Calculated properties

Compound & Symmetry & Case & Method & Remark & Result & measured \\
\hline
ordered Mg₁.₅Zn₁.₅Sb₂ & P3m1 & - & r²SCAN & - & atomic volume 24 A^3/atom & - \\
AgScTi2Se6 & P-31m & - & HSE & - & calculated minimum direct energy gap 0.99 eV & - \\
CuF₅Rb₃ & I4/mcm & - & r²SCAN & the magnetic order is undecided & maximum local magnetic moment 0.74 Bohr magnetons; magnetization 0.07 T; energy gain of the FM state over the most stable alternative spin configuration 0.0 meV per magnetic atom & - \\
CaRuSi & P4/nmm & - & r²SCAN & - & atomic volume 20 A^3/atom & - \\
Br₃CsTc & Pm-3m & - & HSE & - & calculated bandgap energy 2.6 eV & - \\
BaCa₂O₅Ti & I4/mcm & - & r2SCAN+U & - & net spin moment 0.0 μB/atom & - \\
AuMn₂NiSb₂ & R3m & - & r²SCAN & - & ΔE_f -0.3 eV/atom & - \\
LiNiO₂ & P2/c & - & r²SCAN & - & atomic volume 8 A^3/atom & - \\
Rh₂TaZn & Fm-3m & - & r²SCAN & - & atomic volume 15 A^3/atom & - \\
ClMg₂N & R-3m & - & evGW0 from r2SCAN & - & minimum direct band gap (evGW0) 4.58 eV & - \\
MgCu2-type CePt₂ & - & - & GGA-PBE & - & net spin moment 0.3 μB/atom & - \\
O₃Sc₂Sn₂Th₂ & I4/mmm & - & r²SCAN & - & D_calc 7.91 g/cm^3; decomposition energy ΔE_d (compound minus competing phases) 79 meV per atom; cohesive energy per atom 6.28 eV/atom; DOS(E_F) 0.06 per eV per atom & - \\
ordered Au₂I₂.₅Br₀.₅ & P1 & - & r2SCAN+rVV10 & - & atomic volume 34 A^3/atom & - \\
Ga₂N₄SiZn & I-4 & - & HSEsol & - & atomic volume 11 A^3/atom & - \\
Zr2TiO3 & P-62m & - & r2SCAN+U & - & calculated bandgap energy 0.0 eV & - \\
YMgCu & P-62m & - & r²SCAN & - & atomic volume 21 A^3/atom & - \\
CuSe₂Y & C2/m & - & HSE & - & ΔE_f -1.5 eV/atom & - \\
LiMoO₂ & C2/m & - & r2SCAN+U & - & D_calc 5.49 g/cm^3 & - \\
Br₆Cs₂RbSc & Fm-3m & - & r2SCAN+rVV10 & - & compression modulus 18 GPa & - \\
LaMnSiF & P4/nmm & - & r²SCAN & - & D_calc 5.48 g/cm^3; decomposition energy ΔE_d (compound minus competing phases) 2 meV per atom; cohesive energy per atom 5.09 eV/atom; DOS(E_F) 0.08 per eV per atom & - \\
Cs6GaSb3 & P21/m & - & r2SCAN+rVV10 & - & atomic volume 43 A^3/atom & volume = 44.01 Å³/atom (diffraction) \\
CsPaF6 & Cmme & - & r²SCAN & - & atomic volume 20 A^3/atom & - \\
TlCuCoWO6 & P1 & - & r2SCAN+U & - & D_calc 7.27 g/cm^3; decomposition energy ΔE_d (compound minus competing phases) 112 meV per atom & - \\
Os₃Zr & Pm-3m & - & r²SCAN & - & atomic volume 16 A^3/atom & - \\
orthorhombic N₂SnZn & Pna2₁ & species: N2 & r²SCAN & - & average E_des (full N₂ desorption) 0.34 eV per molecule; total releasable N₂ content by weight 13.2 % & - \\
Co₃InY₂ & P6₃/mmc & spin-unpolarized & r²SCAN & - & D_calc 7.61 g/cm^3; cohesive energy per atom 4.14 eV/atom; DOS(E_F) 0.949 per eV per atom & - \\
F₃N₃SbTh₃ & R3m & - & r2SCAN+rVV10 & - & ΔE_f -2.8 eV/atom & - \\
AgCl₂Cs & P3₁21 & - & r2SCAN+rVV10 & - & net spin moment 0.0 μB/atom & - \\
VZn₃ & Pm-3m & (1 1 0) slab & r²SCAN & - & work function φ 4.2 eV & - \\
GaRbS₂ & C2/c & - & HSE & - & calculated bandgap energy 4.2 eV & - \\
MnN₅Nb₄ & Cmcm & - & r²SCAN & - & calculated bandgap energy 0.0 eV & - \\
K₂Mg₃P₄Si & C222 & - & derived from G₀W₀@HSE06 & - & one-shot GW bandgap correction ΔE_g on top of HSE06 0.65 eV & - \\